Formula; Space group; Method; Calculated smallest valence-to-conduction band separation at the same k-point [eV]; measured
Cu4O3; I41/amd; PBE0; 3.25; Cu4O3 (paramelaconite, I41/amd): smallest direct gap 1.37 eV (film, 300 K, UV-Vis-NIR transmission and reflectance)